Computed values

Q: What does PBE give for WTiO4 (Cmmm) (+3% uniaxial strain along [100])?
A: The V/N is 11 Å^3/atom.

Q: What does PBE give for TaW$_4$GeSi$_9$ (I4mm, no. 107) (-1% biaxial strain in the (001) plane)?
A: The density of states within about 0.4 eV of the Fermi energy is 0.198 states/eV per atom, the E(ε) − E(0) is 4.183 meV atom⁻¹ and the half-trace of the in-plane stress tensor (compression negative) is -4.815 GPa.

Q: What does PBEsol+D4 give for SrC$_2$-I (-1.5% uniaxial strain along [110])?
A: The lowest ω$_{opt}$(Γ) (< 0 if imaginary) is 194.3 1/cm.

Task: estimate the PBEsol result for NiTiO$_3$ (R3c, no. 161).
Answer: total magnetic moment per atom 0.0 μB per atom
When NiTiO3 (R-3) is measured, the saturation moment per atom is 0.446 μB (in a saturating field, 1.5 K, pulsed-field magnetisation).

Task: estimate the PET-MAD-S 1.6 (machine-learned potential) result for CdO (P42/mnm).
Answer: lowest ω$_{opt}$(Γ) (< 0 if imaginary) 32.06 1/cm

Q: What does SevenNet-0+D3(BJ) (machine-learned potential) give for B$_2$NP (Cm, no. 8) (+2.4% uniaxial strain along [001])?
A: The E(ε) − E(0) is 4.121 meV atom⁻¹ and the axial stress under uniaxial loading (tensile positive) is 6.047 GPa.

Task: estimate the MACE-MPA-0 (machine-learned potential) result for GeSi2C3 (P3m1).
Answer: Hill-averaged shear modulus G$_H$ 139.2 GPa, aggregate Young's modulus Y (VRH) 337.1 GPa, elastic stiffness c11 415.8 GPa, elastic stiffness c12 104.5 GPa, elastic stiffness c13 62.92 GPa and elastic stiffness c33 455.6 GPa

Task: estimate the PBE+D3(BJ) result for HfCl$_4$ (P2/c, no. 13).
Answer: calculated minimum direct energy gap 3.935 eV

Q: What does PBEsol give for TaZr$_2$NbO$_8$ (P$\bar{4}$m2, no. 115) (at 2.5 GPa)?
A: The volume strain ε$_V$ is -1.202 %.

Task: estimate the HSE06@PBE result for CdHg$_3$I$_8$ (P$\bar{4}$2m, no. 111).
Answer: calculated energy gap 2.1 eV

Task: estimate the GFN1-xTB (tight binding) result for W$_4$S$_7$Se (P3m1, no. 156).
Answer: V/N 17 Å^3/atom

Q: What does PBE give for MnS (P6$_3$/mmc, no. 194) (at 6 GPa)?
A: The density of states at the Fermi level is 0.128 states/eV per atom and the maximum local spin moment is 3.387 μB.
When MnS (α, Fm-3m) at ambient pressure is measured, the ordered moment is 5 μB (for Mn, 4.2 K).

Q: What does optB88-vdW give for SnPt$_2$Te$_6$ (P$\bar{3}$m1, no. 164) (-0.8% uniaxial strain along [0001])?
A: The V/N is 29 Å^3/atom.

Task: estimate the r2SCAN result for Ca2CdH6 (I4/mmm).
Answer: calculated minimum direct energy gap 1.896 eV

Task: estimate the BKS (force field) result for rutile-type SiO$_2$ (+3% uniaxial strain along [100]).
Answer: E(ε) − E(0) 10.72 meV atom⁻¹ and axial stress under uniaxial loading (tensile positive) 14.93 GPa

Task: estimate the PBE result for a sheet of HfSnS2Se2 (+3% uniaxial strain in its plane, at right angles to a shortest lattice vector) (remark: doubtful).
Answer: WF 5.8 eV

Task: estimate the LDA result for TiHfO4 (F-43m) (+0.5% biaxial strain in the (001) plane).
Answer: E(ε) − E(0) 0.236 meV atom⁻¹ and half-trace of the in-plane stress tensor (compression negative) 0.289 GPa

Task: estimate the PET-MAD-S 1.6 (machine-learned potential) result for LaScAlN$_3$ (P3m1, no. 156).
Answer: K$_0$ 166 GPa

Q: What does PBE give for a sheet of NbMoS$_3$Se (remark: doubtful)?
A: The WF is 6.0 eV.

Task: estimate the GFN1-xTB (tight binding) result for Al7Ga2P3As6 (Cm) (-4.5% uniaxial strain along [100], other dimensions held).
Answer: E(ε) − E(0) 17.30 meV atom⁻¹ and axial stress under uniaxial loading (tensile positive) -5.847 GPa

Q: What does HSE03 give for Pb$_3$Sn$_2$TiO$_9$ (Pm, no. 6) (+1.6% biaxial strain in the (001) plane, other dimensions held)?
A: The calculated energy gap is 2.6 eV.

Task: estimate the PET-OMAD-S+D3(BJ) (machine-learned potential) result for BaB$_2$ZrO$_6$ (R$\bar{3}$, no. 148).
Answer: V/N 13 Å^3/atom
When BaB2ZrO6 (R3c) is measured, the volume is 13.07 Å³/atom (diffraction).

Task: estimate the MACE-MPA-0 (machine-learned potential) result for SnGe$_4$Se$_5$ (Cm, no. 8) (-3% biaxial strain in the (001) plane, other dimensions held).
Answer: E(ε) − E(0) 14.03 meV atom⁻¹ and half-trace of the in-plane stress tensor (compression negative) -3.235 GPa

Q: What does PBEsol give for CsYNi$_4$As$_4$ (C2/m, no. 12)?
A: The V/N is 20 Å^3/atom.

Q: What does LDA give for Ti$_2$NbN$_3$ (C2/m, no. 12) (+1.2% shear strain between [010] and [100])?
A: The density of states within about 0.4 eV of the Fermi energy is 0.419 states/eV per atom, the E(ε) − E(0) is 0.803 meV atom⁻¹ and the shear stress component is 2.308 GPa.

Task: estimate the PBEsol result for Pb4SnSe5 (I4/mmm).
Answer: formation energy per atom -0.5 eV atom⁻¹

Task: estimate the LDA result for Al$_2$SeS (P$\bar{6}$m2, no. 187).
Answer: calculated minimum direct energy gap 2.113 eV

Q: What does PBE give for rock salt NiO (at 5 GPa) (remark: doubtful)?
A: The density of states within about 0.2 eV of the Fermi energy is 0.925 states/eV per atom and the mean Fermi speed is 4.158 10⁵ m/s.

Task: estimate the PBEsol result for CaAgZn (C2/m) (-0.75% biaxial strain in the (001) plane).
Answer: V/N 21 Å^3/atom

Task: estimate the r2SCAN result for Pb4C3Ge (P3m1).
Answer: density of states within about 0.2 eV of the Fermi energy 0.300 states/eV per atom

Task: estimate the PET-MAD-S 1.6 (machine-learned potential) result for SrIrCd$_4$ (Pmma, no. 51) (remark: without LO-TO splitting).
Answer: highest Γ-point phonon frequency 197 1/cm

Task: estimate the LDA result for MgBi$_2$TiO$_6$ (R$\bar{3}$, no. 148).
Answer: hole eff. mass (directional harmonic avg.) 0.940 m0